Calculated properties

ZrSe (P63mc) by SevenNet-0 (machine-learned potential) → cell volume per atom 24.3 A^3/atom
PtS (platinum(II) sulfide) (P4₂/mmc, no. 131), -1% [100] uniaxial strain by CHGNet 0.3.0 (machine-learned potential) → lowest q = 0 optical phonon frequency ν_opt (minus sign if imaginary) -134.7 cm^-1
ZnSiSe₃ (R-3, no. 148) by DFT-PBEsol (remark: doubtful) → total (electronic + ionic) dielectric constant 15.1
double perovskite Ba₂CdWO₆ by PET-OMat-S (machine-learned potential) (remark: without LO-TO splitting) → ω_max(Γ) 804 cm^-1; vs experiment: highest zone-centre phonon 845 cm⁻¹ (powder, Raman)